Calculated properties

At the r2SCAN meta-GGA level, Mg2HfZn6 (P6/mmm) shows a ρ of 6.965 g/cm3, a mean NN distance of 2.664 Å, a lattice parameter a of 7.601 Å, a lattice parameter c of 2.951 Å and a mean distance d_avg of the 14 nearest atoms from the Hf site of 2.936 Å.
At the HSE06 hybrid DFT level, TiSi2C3 (P3m1) shows a frequency of the lowest Γ-point optical mode (negative values denote imaginary frequencies) of 140.5 cm-1.
According to PET-OMAD-S (machine-learned potential), Sc3NiPt2 (P-3m1) has a G_VRH of 44.01 GPa, an isotropic Young's modulus in the Voigt–Reuss–Hill (VRH) scheme of 118.5 GPa, a maximum zone-centre vibrational frequency of the computational cell of 247.5 cm-1, an enthalpy of mixing ΔH_mix from the Pm-3m end members ScNi and ScPt of -14.35 meV per atom, a VRH Poisson's ratio of 0.346 and a longitudinal wave speed cL in a polycrystal of 4.392 km s⁻¹.
According to HSE06 hybrid DFT, Ac2SeSTe (P3m1) has an enthalpy of mixing ΔH_mix from the P-3m1 end members Ac2S2Te and Ac2Se2Te of 14.17 meV per atom.
At the TPSSh level, S (Cmcm) (at 4 GPa) shows a computed minimum direct band gap of 1.516 eV.
At the r2SCAN meta-GGA level, Cs2TlInI4 (P2/m) shows a frequency of the lowest Γ-point optical mode (negative values denote imaginary frequencies) of 11.47 cm-1.
According to DFT (PBEsol), LaPd2As2 (I4/mmm) (at the lattice parameters of CaPd2As2) has an electronic DOS in a window of about ±0.2 eV centered on the Fermi energy of 0.312 states/eV per atom.
According to N12, RbB2NbO6 (R-3) (remark: doubtful) has a mh* (harmonic average over directions) of 2.076 m_e.
According to r2SCAN meta-GGA, MgZnO2 (P4/mmm) (+1% strain along [110], no Poisson relaxation) has an E(ε) − E(0) of 0.746 meV per atom and an axial stress under uniaxial loading (tensile positive) of 2.633 GPa.
At the MACE-MPA-0 (machine-learned potential) level, HgZnSTe (R3m) (remark: without LO-TO splitting) shows a highest optical phonon frequency at Γ of 268 cm-1.
At the PET-OMat-S+D3(BJ) (machine-learned potential) level, In3GaAsPSb2 (Cm) shows a longitudinal wave speed cL in a polycrystal of 3.917 km s⁻¹, a transverse wave speed cT in a polycrystalline solid of 2.140 km s⁻¹ and a ΘD (elastic) of 230.4 K.
Measurements on Ni2SiO4 (Pnma) find an ordered moment of 2.08 μB (for Ni, the larger of two sites' moments, at 2 K, by neutron diffraction, on a powder). At the r²SCAN0 level, gamma-nickel orthosilicate ((111) plane strained biaxially by +3%) shows a maximum spin magnetic moment on a single atom of 1.764 μB.
According to PET-MAD-S 1.6 (machine-learned potential), Cs2Na3H5 (C2/m) (remark: without LO-TO splitting) has a highest optical phonon frequency at Γ of 820 cm-1.
According to DFT (PBEsol), In2GaAl2P5 (I-4m2) (applied [110]–[001] shear of +0.75%) has a computed minimum direct band gap of 1.402 eV.
According to HSE06 hybrid DFT, BaSrSc4S4Se4 (C222) (P = 4 GPa) has a frequency of the lowest Γ-point optical mode (negative values denote imaginary frequencies) of -63.36 cm-1.
According to PET-MAD-S 1.6 (machine-learned potential), Cs4ZnSb2 (R-3m) has a bulk modulus B of 10 GPa.